Simulation summary

ordered AlSb0.5As0.5 (P4/mmm) was studied in rev-vdW-DF2, where its cell volume per atom equals 21.3 Å³/atom.
Experiment gives CaCuSb (P63/mmc) a volume of 23.29 Å³/atom (diffraction). CaCuSb (P4/nmm) was studied in r2SCAN, where its cell volume per atom equals 22.9 Å³/atom.